Calculated properties

Calculations on Ti2CS (P63/mmc) with BLYP yield a mean atomic volume of 13.1 A^3/atom. Measurements on it find a volume of 12.49 Å³/atom (diffraction).

With PET-OMATPES (a learned potential that was trained on r2SCAN), at its own relaxed structure and not DFT's, we obtain for cubic CdF2 a mean atomic volume of 13.1 A^3/atom. As measured, it has a volume of 13.03 Å³/atom (diffraction).

With rVV10, we obtain for rhombohedral BiFeO3 a mean atomic volume of 12.8 A^3/atom. Measurements on BiFeO3 (R3c) find a volume of 12.47 Å³/atom (295 K, diffraction).

Calculations on ScCl3 (#148) with PET-OMat (a learned potential that was trained on PBE), at its own relaxed structure and not DFT's yield a mean atomic volume of 30.5 A^3/atom. Experimentally, it has a volume of 26.11 Å³/atom (293 K, diffraction).

With revPBE+D3, we obtain for KZn4(BO3)3 (#13) a mean atomic volume of 12.8 A^3/atom. Experiment gives it a volume of 12.70 Å³/atom (diffraction).

With optB88-vdW, we obtain for RbFeMo2O8 (#164) a mean atomic volume of 17.4 A^3/atom.

Calculations on V5Ge3 (#140) with DFT-PBEsol yield a mean atomic volume of 13.4 A^3/atom. When V5Ge3 (P63/mcm) is measured, the volume is 14.23 Å³/atom (diffraction).

Calculations on cubic perovskite BaIrO3 with SCAN yield a mean atomic volume of 13.0 A^3/atom. As measured, BaIrO3 (Pm-3m) has a volume of 13.79 Å³/atom (diffraction).

With optB88-vdW, we obtain for alpha-LiAlSi2O6 a mean atomic volume of 9.9 A^3/atom. Measurements on it find a volume of 9.71 Å³/atom (54 K, diffraction).

With r2SCAN+rVV10, we obtain for K2Si4O9 (P63/m) a mean atomic volume of 11.9 A^3/atom. When K2Si4O9 (P63/m) is measured, the volume is 12.00 Å³/atom (diffraction).

With r2SCAN+D4, we obtain for La4FeSb2Se10 (#57) a mean atomic volume of 25.4 A^3/atom. In the lab, it shows a volume of 25.19 Å³/atom (293 K, diffraction).

Calculations on BaFeF4 (#36) with BLYP yield a mean atomic volume of 16.4 A^3/atom. In the lab, BaFeF4 (Cmc21) shows a volume of 15.33 Å³/atom (diffraction).

Calculations on gillespite (BaFeSi4O10) with BLYP yield a mean atomic volume of 15.2 A^3/atom. Measurements on it find a volume of 14.19 Å³/atom (diffraction).

With r2SCANh, we obtain for Na2ZnGe2S6 (#9) a mean atomic volume of 23.3 A^3/atom. Measurements on it find a volume of 22.68 Å³/atom (293 K, diffraction).

Calculations on In4Te3 (#58) with PBE+D3 yield a mean atomic volume of 31.7 A^3/atom. Measurements on In4Te3 (Pnnm) find a volume of 31.62 Å³/atom (diffraction).

With DFT-PBE, we obtain for ZnSc2S4 thiospinel a mean atomic volume of 20.9 A^3/atom.

Calculations on B33 HfPt (#63) with BLYP yield a mean atomic volume of 19.9 A^3/atom. Measurements on HfPt (Pm-3m) find a volume of 16.85 Å³/atom (diffraction).

Calculations on tetragonal Heusler Rh2FeSn with RPBE yield a mean atomic volume of 15.6 A^3/atom.

Calculations on CsYHgSe3 (#63) with RPBE yield a mean atomic volume of 35.0 A^3/atom. As measured, CsYHgSe3 (Cmcm) has a volume of 30.65 Å³/atom (153 K, diffraction).

With r2SCAN+rVV10, we obtain for YCl3 (#12) a mean atomic volume of 30.0 A^3/atom. Measurements on it find a volume of 31.05 Å³/atom (diffraction).

Calculations on NH6AsO4 (#122) with r2SCAN+rVV10 yield a mean atomic volume of 9.1 A^3/atom. In experiments on it, the volume is 9.53 Å³/atom (diffraction).

With vdW-DF2, we obtain for LaTe3 (#63) a mean atomic volume of 36.8 A^3/atom.

Calculations on chalcopyrite AgInSe2 (I-42d) with revTPSS yield a mean atomic volume of 28.0 A^3/atom. Experiment gives AgInSe2 (I-42d) a volume of 27.00 Å³/atom (diffraction).

Calculations on tausonite (SrTiO3) with r2SCAN+D3 yield a mean atomic volume of 11.8 A^3/atom. Experiment gives it a volume of 11.85 Å³/atom (diffraction).

With r2SCAN0, we obtain for francisite (BiCu3O2(SeO3)2Cl) a mean atomic volume of 14.7 A^3/atom. Measurements on it find a volume of 14.73 Å³/atom (diffraction).

Calculations on NaAlGe (#129) with revPBE+D3 yield a mean atomic volume of 20.2 A^3/atom. Experiment gives it a volume of 21.46 Å³/atom (diffraction).

Calculations on MgB4 (#62) with r2SCAN+D3 yield a mean atomic volume of 8.8 A^3/atom. Measurements on it find a volume of 9.04 Å³/atom (diffraction).

With BLYP, we obtain for Ni2NbAl (Fm-3m) a mean atomic volume of 13.9 A^3/atom.

With MS2, we obtain for tetradymite-type Sb2Te2Se (R-3m) a mean atomic volume of 30.5 A^3/atom. As measured, it has a volume of 30.32 Å³/atom (302 K, diffraction).

With PBE+D3, we obtain for ZnS2 (Pa-3) a mean atomic volume of 17.2 A^3/atom.

Calculations on rock-salt YS (Fm-3m) with DFT-r2SCAN yield a mean atomic volume of 21.1 A^3/atom. Experimentally, it has a volume of 20.65 Å³/atom (diffraction).

Calculations on Na2B8O13 (#14) with DFT-r2SCAN yield a mean atomic volume of 10.4 A^3/atom. When it is measured, the volume is 10.47 Å³/atom (diffraction).